trigonal AlInSb2 (11-20) (P3m1), slab thickness = 8.9 Å; HSE06@PBE; calculated min. direct gap: 1.870 eV
orthorhombic As2B3Sb (Imm2); PBE (remark: doubtful: it includes the strain energy of another functional's geometry); formation energy from the elements: 0.17 eV atom⁻¹
tetradymite-type Sb2SeTe2 (R-3m); rVV10; cell volume per atom: 32.2 Å3/atom [measured: volume 30.32 Å³/atom (302 K, diffraction)]
trigonal C3Hf2Ti (10-10) (P-3m1), slab thickness = 11.1 Å; LDA (remark: doubtful: it includes the strain energy of another functional's geometry); surface energy γ: 4.20 J m⁻²